First-principles data

1. K3AgSe2O8 (P-3m1): PBE enthalpy of formation -1.16 eV per atom
2. NaInS2 (R-3m, #166): PBEsol atomic volume 20.7 Å³/atom; vs experiment: volume = 20.76 Å³/atom (diffraction)
3. dihafnium sulfide (P63/mmc, #194), substitutional Cl on the S site, site fraction 1/8: PBE a-axis lattice constant 3.374 Å, lattice parameter c 11.92 Å, average bond length at the dopant site (6 nearest neighbors) 2.699 Å, relative change in mean atomic volume 0.061 %
4. ordered Al0.5Ga0.5P0.5As0.25Sb0.25 (Cm, #8), (010) surface, film 4.0 angstroms in thickness: HSE06@PBE EA 3.46 eV
5. ordered GaSb0.25As0.75 (P-43m, #215): B3LYP theoretical bandgap 1.10 eV; vs experiment: GaSb0.25As0.75 (alloy, F-43m): band gap = 1.08 eV (film, 300 K, photoemission)
6. D03 TaW3, (110) surface, film 4.5 angstroms in thickness: PBEsol average DOS within approximately ±0.2 eV of the Fermi level 0.891 states/eV per atom
7. NbWS2Se2 (Cm, #8): r2SCAN (remark: doubtful: it includes the strain energy of another functional's geometry) enthalpy of formation -0.87 eV per atom
8. MnSnAs2O8 (C2/m, #12): r2SCAN magnetic moment 0.42 μB per atom
9. wurtzite CdTe (P63mc), (10-10) surface, 15.8 Å film: PBEsol EA 4.15 eV; vs experiment: CdTe (F-43m): electron affinity = 4.28 eV (p-type)
10. Zr2Ni (I4/mcm, #140), (101) surface, film 10.0 angstroms in thickness: EAM (force field) surface energy σ 1.90 J/m²
11. ordered AlSb0.5As0.5 (P-4m2, #115): PBE highest phonon frequency at q = 0 for the cell used in the calculation 360.4 cm-1, mixing enthalpy with respect to F-43m AlAs and F-43m AlSb 32.70 meV/atom
12. VCoSi (Pnma, #62), (100) surface, film 8.8 angstroms in thickness: PET-OMat-S (machine-learned potential) surface energy σ 3.04 J/m²
13. ordered W0.5Mo0.5Se2 (P-1, #2), substitutional Sb on the Mo site, site fraction 1/4: r²SCAN+rVV10 (remark: doubtful: it includes the strain energy of another functional's geometry) ΔE_sub 4.92 eV
14. HfTaPd2Si4 (Pm, #6), substitutional Pt on the Pd site (site 1 of 2), (100) biaxial strain ε_∥ = -1% (ordered-cell indexing), 12.5% Pt: PBE a-axis lattice constant 4.945 Å, b lattice parameter 3.578 Å, lattice parameter c 7.188 Å, average bond length at the dopant site (6 nearest neighbors) 2.601 Å, relative change in mean atomic volume -0.059 %
15. manganese disulphide (P-1, #2): PET-OMat-S+D3(BJ) (machine-learned potential) lowest optical-branch frequency at the BZ center (negative for an imaginary mode) 161.8 cm-1
16. BiSbSeTe2 (C2/m), sheet, 2 layers: HSE06@PBE theoretical bandgap 0.69 eV
17. MgIn2Sn (Cmmm, #65): PBE highest phonon frequency at q = 0 for the cell used in the calculation 161.3 cm-1
18. TaNbSe3 (P21/m, #11), (010) surface, film 5.2 angstroms in thickness: RPBE EA 4.16 eV
19. ordered Ga0.6Al0.4As (Imm2, #44): rSCAN (remark: doubtful: it includes the strain energy of another functional's geometry) enthalpy of formation -0.52 eV per atom
20. Mg2Pt3O8 (R-3m), (0001) surface, 14.5 Å film: HSEsol theoretical bandgap 2.99 eV
21. Nb5CN4 (I4/m, #87), neutral interstitial O, 30-atom cell, μ_i = μ_i(pure element): PBE (remark: doubtful: it includes the strain energy of another functional's geometry) E_f 1.88 eV
22. AuCuSnBi (P3m1, #156), (11-20) surface, film 4.4 angstroms in thickness: PBE surface energy σ 0.46 J/m²
23. B1 muriate of potash: LDA enthalpy of formation -2.19 eV per atom; vs experiment: formation enthalpy = -436.5 kJ/mol (298 K)
24. MgSi2 (R-3m, #166): PBE (remark: doubtful) average DOS within approximately ±0.4 eV of the Fermi level 0.282 states/eV per atom